{"compound": "A15 V3As", "method": "PET-OMAD-S (machine-learned potential)", "volume [Å³/atom]": 12.8}
{"compound": "Re3S4Cl", "space_group": "P-1", "method": "MACE-MPA-0+D3(BJ) (machine-learned potential)", "volume [Å³/atom]": 20.0}
{"compound": "Ti2Mo5", "space_group": "C2/m", "method": "r2SCAN meta-GGA", "volume [Å³/atom]": 15.7}
{"compound": "RbAsO3", "space_group": "Pm-3m", "method": "MACE-MPA-0 (machine-learned potential)", "volume [Å³/atom]": 12.1}
{"compound": "Sn2Ge6S3Se5", "space_group": "Pm", "method": "DFT-LDA", "volume [Å³/atom]": 21.9}
{"compound": "Pb2CGe", "space_group": "R3m", "method": "DFT (PBEsol)", "volume [Å³/atom]": 24.7}
{"compound": "PdNi", "space_group": "P-6m2", "method": "DFT (PBE)", "volume [Å³/atom]": 13.4}
{"compound": "HfZr2WO8", "space_group": "P-4m2", "method": "PET-OMat-S (machine-learned potential)", "volume [Å³/atom]": 11.2}
{"compound": "Zr4C3N", "space_group": "Pm-3m", "method": "DFT (PBE)", "volume [Å³/atom]": 12.8}
{"compound": "ordered Sn0.5Ge0.5Te", "space_group": "Cm", "method": "MACE-MPA-0 (machine-learned potential)", "volume [Å³/atom]": 30.9}
{"compound": "Hf2ZrSi3O12", "space_group": "P1", "method": "DFT (PBEsol)", "volume [Å³/atom]": 15.5}
{"compound": "ordered Sn0.2Si0.8C", "space_group": "Cm", "method": "DFT (PBEsol)", "volume [Å³/atom]": 11.4}
{"compound": "rock-salt YbS", "space_group": "Fm-3m", "method": "r2SCAN meta-GGA", "remark": "doubtful", "volume [Å³/atom]": 21.5, "measured": "volume 22.87 Å³/atom (diffraction)"}
{"compound": "Ta6SnSb", "space_group": "Pm-3", "method": "DFT (PBE)", "volume [Å³/atom]": 18.7}
{"compound": "CdZnSSe", "space_group": "R3m", "method": "PET-MAD-S 1.6 (machine-learned potential)", "volume [Å³/atom]": 24.0}
{"compound": "PbSnSeS", "space_group": "C2", "method": "DFT-LDA", "volume [Å³/atom]": 25.6}